O19Sc2Zr8 (P-4m2) / r2SCAN / Vzz(Sc): -5.18 ×10²¹ V/m² / scandium electric field gradient (EFG) asymmetry parameter: 0.68 / modulus of the scandium nuclear quadrupole coupling e²Qq/h: 27.5 MHz / highest Sc NQR frequency: 5.62 MHz
CsO3RbTi (C2/c) / r2SCAN / average Bader volume of Cs: 33.9 Å3 / average Bader volume of Rb: 23.8 Å3 / average Bader volume of Ti: 7.8 Å3 / average Bader volume of O: 16.8 Å3
cubic trihafnium tetranitride / HSE06 / calculated smallest valence-to-conduction band separation at the same k-point: 1.95 eV / calculated band-gap energy (incl. SOC): 1.83 eV / calculated direct gap Eg,dir with spin-orbit coupling included: 1.83 eV; vs experimental value: band gap = 1.8 eV (cubic Th3P4 type, nearly direct; spectroscopy combined with theory, soft X-ray spectroscopy), band gap = 1.8 eV (at an unstated temperature, by x-ray absorption and emission)
AsCa2MgN (P4/mmm) / r2SCAN / partial DOS of Ca 3d states at EF per eV and Ca atom: 0.002 / partial DOS of As 4s states at EF per eV and As atom: 0.00 / partial DOS of As 4p states at EF per eV and As atom: 0.018 / partial DOS of N 2p states at EF per eV and N atom: 0.001
O24P6Sb5 (P1) / r2SCAN / occupation n_2p per O atom: 5.0 / occupied O 2p band center relative to the valence band maximum: -4.61 eV
AgGeHfO5 (C2/c) / r2SCAN shifted to the HSE06 gap / refractive index at 589 nm at 4° to the c axis: 2.20 / refractive index for 589 nm light polarised at an angle of 33° to the a-axis: 2.60 / real part of the refractive index at 589 nm with the electric field 27° off the b axis: 2.69
Sc5Ni4Ge6 (Immm) / r2SCAN / E_f: -0.79 eV atom⁻¹
GaTe3Y (Ama2) / r2SCAN+rVV10 / average QTAIM charge of Y: 1.86 e / average QTAIM charge of Ga: 0.70 e / average QTAIM charge of Te: -0.85 e
BaO6Rb2Se2 (R-3m) / HSE06 / calculated band gap: 5.23 eV
Ag2SbTe3 (Immm) / r2SCAN+rVV10 / minimum Ag–Te interatomic distance: 2.93 Å / minimum Sb–Te interatomic distance: 2.97 Å
tricopper silicide (Pmm2) / r2SCAN / CIELAB lightness L*: 85 / CIELAB a* (+ red, − green): 5 / b* coordinate in CIELAB colour space: 8 / chroma C*: 10
Mo3CoPtN (P213) / r2SCAN / occupation n_4d per Mo atom: 5.0 / occupied Mo 4d band centre relative to EF: -3.10 eV / occupation n_3d per Co atom: 7.7 / occupied Co 3d band centre relative to EF: -2.49 eV / occupation n_5d per Pt atom: 8.8 / occupied Pt 5d band centre relative to EF: -4.30 eV
OOsSc3 (Cmcm) / r2SCAN / average QTAIM charge of Sc: 1.45 e / average QTAIM charge of Os: -2.82 e / average QTAIM charge of O: -1.53 e
In3SrY5 (P63/mcm) / r2SCAN / E_f: -0.45 eV atom⁻¹
AlIrRhTa (I-4m2) / r2SCAN / volume-normalised absorption cross-section of a small spherical particle in water over 400–700 nm: 8.2 μm²/μm³ / volume-normalised absorption cross-section of a small spherical particle in water over 700–1350 nm: 3.4 μm²/μm³
CuPd2F6 (P42/mnm) / r2SCAN+U / maximum spin moment within an atomic sphere: 1.36 μB / average spin splitting in the highest 1 eV of occupied states: 0.062 eV / mean spin splitting ⟨ΔEs⟩ of the empty bands (lowest 1 eV): 0.056 eV / ΔE (lowest non-altermagnetic order minus lowest altermagnetic order): 8.0 meV per magnetic atom